DFT results

crystal; symmetry; method; bulk modulus B [GPa]; measured
MnN; P4/mmm; DFT-r2SCAN; 187; MnN (I4/mmm): bulk modulus = 173 GPa (powder, X-ray diffraction in a diamond anvil cell)
AcKS₂; R-3m; DFT-r2SCAN; 36; -
N₃Y₂Zr₂; R-3m; DFT-r2SCAN; 144; -
AcAsS; Pnma; DFT-r2SCAN; 67; -
CsCo24Ge26; Pm; DFT-r2SCAN; 53; -
Ce₂La₂N₅Ti; Immm; DFT-PBEsol; 136; -
TlMg7Zn6Te7Se7; R3; DFT-r2SCAN; 46; -
CrMn; Pm-3m; DFT-r2SCAN; 84; -
BGe₇Ir₈; Pm; DFT-r2SCAN; 191; -
Cs2HfTa3O9F3; P-43m; DFT-r2SCAN; 101; -
B₁₂O₂₅Zn₈; Amm2; r²SCAN+rVV10; 168; -
BeTi₂Zn; Fm-3m; DFT-r2SCAN; 129; -
Hf₈N₁₂ScTi; C2/m; DFT-r2SCAN; 225; -
AlFe₂Sc₆; Immm; DFT-r2SCAN; 70; -
Be₂MgO₈P₂; P2₁/c; DFT-r2SCAN; 109; -
cryolite-type F₆Na₃Sc; -; r²SCAN+rVV10; 52; bulk modulus = 46 GPa (single crystal, high-pressure single-crystal X-ray diffraction)